First-principles data

Hf3V4N7 (space group C2/m) | MACE-MPA-0 (machine-learned potential) | mean atomic volume: 10.3 Å³/atom
CsNaMgPb (space group Ama2, no. 40), +1.5% uniaxial strain along [001] | r²SCAN | calculated electronic band gap: 0.00 eV
Na2AlH5 (space group P4/mmm), +1.2% biaxial strain in the (110) plane | SevenNet-0 (machine-learned potential) | strain energy: 0.465 meV atom⁻¹ | average in-plane stress (tensile positive): 0.519 GPa
YLu2TaO7 (space group Cmcm), +1.5% biaxial strain in the (001) plane | PBEsol | harmonic average of the effective mass of holes over crystal directions: 1.587 m_e | strain energy: 5.109 meV atom⁻¹ | average in-plane stress (tensile positive): 4.511 GPa
Co$_{2}$Pd$_{3}$Ni$_{4}$ (space group C2/m, no. 12) | PET-OMat-S (machine-learned potential) | G$_{Hill}$: 73.88 GPa | Hill Young's modulus E$_{H}$: 194.8 GPa | polycrystalline Poisson's ratio ν (Hill average): 0.318 | longitudinal wave speed c$_{L}$ in a polycrystal: 5.269 km s⁻¹ | polycrystalline transverse sound velocity: 2.722 km s⁻¹ | Debye temperature (elastic): 391.6 K
Ta$_{2}$MoTe$_{6}$ (space group P$\bar{6}$m2, no. 187) | HSE06 | calculated electronic band gap: 0.00 eV
BaZn$_{2}$As$_{2}$ (space group P$\bar{3}$m1, no. 164) | HSE06 | calculated electronic band gap: 1.09 eV [experimental value: BaZn2As2 (tetragonal ThCr2Si2-type (beta), I4/mmm): band gap 0.23 eV (ceramic, four-probe dc conductivity)]
SnSi5 (space group P2/c), on the lattice of GeSi5 | SCAN0 | calculated minimum direct energy gap: 1.392 eV
Ba$_{2}$AuO$_{2}$F (space group R$\bar{3}$m, no. 166) | TASK | conduction-band effective mass: 0.76 m_e
Ta$_{4}$Cu (space group I4/m, no. 87) | HISS+SOC | N(E) within ~0.2 eV of E$_{F}$: 0.697 states/eV per atom
Ag$_{2}$InBi$_{3}$ (space group Amm2, no. 38) | SOGGA | N(E) within ~0.2 eV of E$_{F}$: 0.433 states/eV per atom
MnCrP$_{2}$ (space group P6$_{3}$/mmc, no. 194) | PBEsol | N(E) within ~0.2 eV of E$_{F}$: 0.635 states/eV per atom | degree of spin polarisation around E$_{F}$: -5.97 % | G$_{Hill}$: 117.1 GPa | Hill Young's modulus E$_{H}$: 289.2 GPa | single-crystal elastic constant C11: 257.2 GPa | single-crystal elastic constant C12: 98.05 GPa
IrCo2PdGa4 (space group R-3m) | r²SCAN | net magnetization: 0.28 μB per atom
Sc$_{2}$FeAl$_{4}$Ga$_{2}$ (space group I4/mmm, no. 139), on the lattice of Sc2FeAl4Si2 | HSE06 | K$_{0}$: 114 GPa
C16H30Si2 (space group P-1) | LDA | calculated electronic band gap: 3.69 eV
Co$_{3}$AgCu$_{2}$ (space group P3m1, no. 156) | MACE-MPA-0 (machine-learned potential) | G$_{Hill}$: 61.48 GPa | Hill Young's modulus E$_{H}$: 161.3 GPa | single-crystal elastic constant C11: 263.5 GPa | single-crystal elastic constant C12: 119.5 GPa | single-crystal elastic constant C13: 70.86 GPa | single-crystal elastic constant C33: 245.3 GPa
CuCo$_{3}$Al$_{2}$ (space group P4/mmm, no. 123), on the lattice of TiCo3Al2 | r²SCAN | net magnetization: 0.40 μB per atom
CuCdAlSe$_{3}$ (space group Cm, no. 8) | r²SCAN | formation enthalpy: -0.74 eV/atom
Ba$_{2}$PdGa$_{3}$ (space group Fmmm, no. 69) | r²SCAN | mean atomic volume: 28.1 Å³/atom
Zr$_{4}$FeCo (space group I422, no. 97) | MVS | N(E) within ~0.2 eV of E$_{F}$: 0.817 states/eV per atom
InBO3 (space group R-3c), on the lattice of FeBO3 | TPSS | harmonic average of the effective mass of holes over crystal directions: 1.318 m_e
Mn$_{6}$ZnGeN$_{2}$ (space group P4/mmm, no. 123) | MACE-MPA-0 (machine-learned potential) | formation enthalpy: -0.30 eV/atom
Mn2SbBi (space group R-3m) | optB88-vdW (remark: doubtful: it includes the strain energy of another functional's geometry) | formation enthalpy: 0.28 eV/atom
ReTe2Cl12 (space group P-1) | HSE06 | calculated electronic band gap: 2.34 eV